Computed values

RuPt₂Al₄ [R3̄m], Ag(Pt) defect, 1 of 8 replaced by BEEF-vdW (remark: doubtful: it includes the strain energy of another functional's geometry) => substitution energy 2.30 eV
CaCoPdGe₂(100) [I4̄m2], 6.1 Å thick film by GGA-PBEsol (remark: doubtful) => highest spin moment of any atom 0.254 μ_B
BaTiP2 [P4/nmm] by TASK => D(E) averaged from about 0.4 eV below to about 0.4 eV above EF 0.117 states/eV per atom
wolframite-type MgWO₄ [P2/c], Ni(Mg) defect, 1 of 8 replaced by vdW-DF2 => computed maximum bandgap in the neighbourhood of the Fermi energy 1.817 eV, computed E_LUMO − E_HOMO 1.817 eV; vs experiment: undoped MgWO4 (wolframite, P2/c): band gap 4.06 eV (direct, optical absorption)
InAlBP₃(100) [Pmn2₁], 11.1 Å thick film by vdW-DF3-opt2 (remark: doubtful: it includes the strain energy of another functional's geometry) => surface formation energy 0.72 J/m2
Ga₈As₅Sb₃ [Pmm2], V(As)⁰ defect (site 3 of 4), 32 atoms per supercell by r²SCAN => computed E_LUMO − E_HOMO 0.000 eV
NaBiHf₂O₆ [R3], P(O) defect (2-fold site), 1 of 18 replaced by r2SCAN+rVV10 => M_tot per cell 1 μ_B, highest spin moment of any atom 0.558 μ_B
In₂GaAl₃As₆ [P1], Zn(Al) defect (site 2 of 3), 1 of 12 replaced by HSE06 (remark: doubtful: it includes the strain energy of another functional's geometry) => substitution energy 1.47 eV
La₃Ni₂Si₃(010) [Cmcm], 10.9 Å thick film by r²SCAN => work function φ 3.03 eV
BeAg₂SiSe₄ [I4̄] by OFR2 (remark: doubtful: it includes the strain energy of another functional's geometry) => ΔHf -0.42 eV per atom
KFeO2 [I-42d] by HISS => computed maximum bandgap in the neighbourhood of the Fermi energy 5.602 eV, computed E_LUMO − E_HOMO 5.602 eV, highest spin moment of any atom 3.958 μ_B; vs experiment: KFeO2 (Pbca): ordered moment 3.91 μB (for Fe, neutron powder diffraction)
In₄Ga₃AlP₈ [Cm], V(Ga)⁰ defect (site 1 of 2), 32-atom supercell, elemental reference states by r2SCAN+rVV10 (remark: doubtful) => E_f 4.50 eV
Cu₂ZnSnS₄ [I4̄2m], Ru(Sn) defect, 1 of 4 replaced by GW (G0W0@r2SCAN) => computed maximum bandgap in the neighbourhood of the Fermi energy 0.479 eV, computed E_LUMO − E_HOMO 0.479 eV
RbMgAgTe2, (100) film, about 9 Å thick, with S for the outermost Te by PBEsol+D3 => valence band maximum below the vacuum level 3.96 eV
V₃Cr₂Ru(110) [P4/mmm], 6.2 Å thick film by r²SCAN => surface formation energy 3.33 J/m2
EuZnCuGa₂ [I2₁2₁2₁] by GGA-PBEsol => magnetic moment per atom 1.37 Bohr magnetons per atom
InTeS(010) [Cmcm], 13.8 Å thick film by HSE12s+SOC => D(E) averaged from about 0.2 eV below to about 0.2 eV above EF 0.445 states/eV per atom
Cr₄AgZnTe₂Se₆ [R3m] by GGA-PBEsol => magnetic moment per atom 0.80 Bohr magnetons per atom
BaAg₁₀Zn₂ [P1̄], V(Ag)⁰ defect (site 5 of 6), 26 atoms per supercell by HSE06 => D(E) averaged from about 0.4 eV below to about 0.4 eV above EF 0.292 states/eV per atom
Cu2Sn [P4/nmm] by r²SCAN => unit-cell parameter a 3.904 Å, cell parameter along the c axis 6.178 Å
IrNi [R-3m], (10-10) surface, 5.3 Å film by vdW-DF => D(E) averaged from about 0.2 eV below to about 0.2 eV above EF 1.747 states/eV per atom, spin polarization around the Fermi energy -13.71 %, highest spin moment of any atom 0.564 μ_B
KAt(001) [Fm3̄m], 14.4 Å thick film by HSE06 => CBM depth below vacuum 2.06 eV
Hf2Ta2CN3 [P-3m1], Mo substituting for Ta, 1 in 8 by r²SCAN => D(E) averaged from about 0.4 eV below to about 0.4 eV above EF 0.292 states/eV per atom
Ge2Bi2S2Te3 [R3m], neutral S-on-Te antisite (next to 6 Bi), 36-atom cell by HSE06 => computed maximum bandgap in the neighbourhood of the Fermi energy 0.593 eV, computed E_LUMO − E_HOMO 0.593 eV